Calculated properties

- Mn4FePtPd4 [P4mm], on the lattice of Mn4FePtNi4: HSE06 calculated bandgap 0.00 eV
- PSnF7 [P-1]: LDA calculated bandgap 4.84 eV
- Cu2Al [I4/mmm], on the lattice of Ni2Al: r²SCAN calculated bandgap 0.00 eV
- GeSnO4 [C2], at 5 GPa: HSE06@PBE calculated bandgap 3.15 eV
- B5P2As2Sb [R3m]: r²SCAN calculated bandgap 0.58 eV
- Ga5Al3AsSb7 [Pmm2]: r2SCAN50 calculated bandgap 2.78 eV
- zinc hexafluorozirconate [P-31c]: HSE06 calculated bandgap 8.50 eV
- AlZr5C6 [C2/m]: r²SCAN calculated bandgap 0.00 eV
- Gd4PtHg2Ga [Pmmm], -2.25% uniaxial strain along [010], other dimensions held: PBEsol calculated bandgap 0.00 eV
- MoCo3 [P-6m2]: r²SCAN calculated bandgap 0.00 eV
- HfTaSnS6 [P3m1]: LDA calculated bandgap 0.00 eV
- CsRbK2Sr4Bi4 [I4mm], +1.6% biaxial strain in the (001) plane, other dimensions held: HSE06 calculated bandgap 1.03 eV
- Hg3Zn2S5 [Cm]: PBEsol calculated bandgap 0.24 eV
- Cu3CS4 [I-42m]: r2SCAN+D3(BJ)-ATM calculated bandgap 0.00 eV
- Ce3Ni2B2N3 [I4/mmm], -0.5% biaxial strain in the (001) plane: PBEsol calculated bandgap 0.00 eV
- LuSiO [R-3m]: HSE06 calculated bandgap 1.29 eV
- YRh3B [Pm-3m], on the lattice of ScRh3B: HSE06 calculated bandgap 0.00 eV [lab value: unstrained YRh3B (Pm-3m): band gap = 0 eV (a metal, no gap)]
- LaFe4Al8 [I4/mmm], spins ferromagnetic: OFR2 calculated bandgap 0.00 eV
- V5S4 [I4/m], -1.2% biaxial strain in the (100) plane: PBEsol calculated bandgap 0.00 eV
- Hf3Te2 [I4/mmm], +2.25% uniaxial strain along [100]: HSE06+D3(BJ) calculated bandgap 0.00 eV
- Pr2Fe2O3Se2 [I4/mmm], -1.5% biaxial strain in the (001) plane: HSE06 (remark: doubtful) calculated bandgap 0.86 eV
- TiSnTeS3, sheet, on the lattice of ZrSnTeS3: TASK calculated bandgap 0.00 eV
- Pb2HfSe4 [I4/mmm]: HSEsol calculated bandgap 0.80 eV
- Co8BC3 [C2/m], no spin: HSE06 calculated bandgap 0.00 eV